First-principles data

Q: What does r2SCAN give for AlCoMn2 [F-43m] (-3% biaxial strain in the (110) plane) (remark: doubtful: the run may have ended in a false, metastable or unconverged electronic or spin state)?
A: The largest local spin magnetic moment μ_spin is 3.618 μB.

Q: What does optB86b-vdW give for Ni2GeO4 [Fd-3m] (+2% biaxial strain in the (001) plane, other dimensions held)?
A: The largest local spin magnetic moment μ_spin is 1.556 μB.
Experimentally, unstrained Ni2GeO4 (spinel, Fd-3m) has an ordered moment of 2.2 μB (for Ni, neutron diffraction).

Task: estimate the PBE0-1/3 result for 1T-Li2NiO2.
Answer: largest local spin magnetic moment μ_spin 1.763 μB

Task: estimate the HSE12 result for Fe3PdO [Pm-3m] (on the lattice of Fe3PdN).
Answer: largest local spin magnetic moment μ_spin 3.390 μB

Task: estimate the HSE06 result for ordered KVBr2.5Cl0.5 [Amm2] (on the lattice of Rb2V2Br5Cl).
Answer: largest local spin magnetic moment μ_spin 2.641 μB

Q: What does r2SCAN give for Ga2MnSe4 [I-42m]?
A: The largest local spin magnetic moment μ_spin is 4.398 μB.
Experiment gives Ga2MnSe4 (I-4) an ordered moment of 4.8 μB (for Mn, neutron powder diffraction at 4.2 and 3 K).

Task: estimate the PBEsol result for FeTaO4 [I-4m2] (-3.6% biaxial strain in the (001) plane, other dimensions held) (remark: doubtful: the result may have an error that comes from the set-up or the analysis).
Answer: largest local spin magnetic moment μ_spin 3.410 μB
In the lab, unstrained FeTaO4 (P42/mnm) shows an ordered moment of 2.96 μB (for Fe, 77 K).

Task: estimate the r2SCAN result for EuIO4Sc2 [P4/mmm].
Answer: largest local spin magnetic moment μ_spin 5.886 μB